First-principles data

According to PET-OMAD-S (machine-learned potential), hexagonal MgO in P6_3/m, #176 has a mean atomic volume of 14.4 Å3/atom. Experimentally, MgO (Fm-3m) has a volume of 9.34 Å³/atom (diffraction). At the vdW-DF3-opt2 level, cubic IrCuAl2 in Fm-3m, #225 shows a softest optical mode frequency at q = 0 (negative if unstable) of 116.9 cm^-1.